First-principles data

Formula & Symmetry & Case & experiment & Method & Remark & Result \\
\hline
AlCoMnV & P4$_{2}$/mmc, tetragonal & - & - & DFT (r2SCAN) & the magnetic order is undecided & largest atomic magnetic moment 2.57 μB; J$_{s}$ 0.10 T; magnitude of the spin polarization at the Fermi level 73 % \\
PdCsF$_{4}$ & P4/mbm, tetragonal & j: 0.35, double counting: following, kelvin: 600 & - & PBEsol+DMFT at 600 K with J = 0.35 eV & - & magnetic-ion contribution to the states at the poorer edge of the DMFT gap (0 if there is no gap or a wide band sets it) 0.0 % \\
iridium trifluoride (IrF$_{3}$) & R$\bar{3}$c, rhombohedral & - & formation enthalpy = -1013 kJ/mol for Ir2F6 (0 K) & DFT-PBE & - & E$_{f}$ -1.26 eV atom⁻¹ \\
TlCuTiS3 & Pnma & - & - & DFT (r2SCAN) & - & E$_{f}$ -1.00 eV atom⁻¹ \\
VNb$_{2}$S$_{4}$ & Pc, monoclinic & - & - & r2SCAN+rVV10 & - & largest atomic magnetic moment 2.19 μB; J$_{s}$ 0.00 T; energy of the lowest non-ferromagnetic order relative to the ferromagnetic state -99 meV per magnetic atom \\
Ru$_{2}$ScSi$_{2}$ & Pbcm, orthorhombic & no spin & - & DFT (r2SCAN) & - & density ρ 6.91 g/cm^3; crystal binding energy relative to isolated atoms 6.04 eV atom⁻¹; DOS at the Fermi level 0.65 per eV per atom \\
MnPtC$_{2}$N$_{2}$ & Cmcm, orthorhombic & - & - & DFT (r2SCAN) & - & E$_{f}$ 0.04 eV atom⁻¹ \\
ScSiTe3 & R-3 & - & - & HSE06+D3 & - & calculated direct gap E$_{g}$^dir 1.60 eV; density ρ 5.36 g/cm^3; decomposition energy ΔE$_{d}$ (compound minus competing phases) -61 meV atom⁻¹ \\
PtSr$_{2}$H$_{4}$ & I4/mmm, tetragonal & - & - & r2SCAN with spin-orbit coupling & - & energy gap from the r2SCAN meta-GGA with spin-orbit interaction 1.16 eV \\
PtZrH & P4/nmm, tetragonal & - & - & DFT (r2SCAN) & - & density ρ 11.93 g/cm^3; decomposition energy ΔE$_{d}$ (compound minus competing phases) -19 meV atom⁻¹; crystal binding energy relative to isolated atoms 5.48 eV atom⁻¹; DOS at the Fermi level 0.30 per eV per atom \\
LiAlC$_{2}$O$_{6}$ & R$\bar{3}$, rhombohedral & - & - & r2SCAN+rVV10 & - & density ρ 3.00 g/cm^3; decomposition energy ΔE$_{d}$ (compound minus competing phases) -65 meV atom⁻¹; crystal binding energy relative to isolated atoms 5.93 eV atom⁻¹ \\
AsIO$_{6}$ & R$\bar{3}$, rhombohedral & - & - & an optimally tuned hybrid (PBE-based) & - & short-range HFX fraction α$_{SR}$ (tuned) 24.1 %; spread of the Wannier function used for tuning 0.81 Å² \\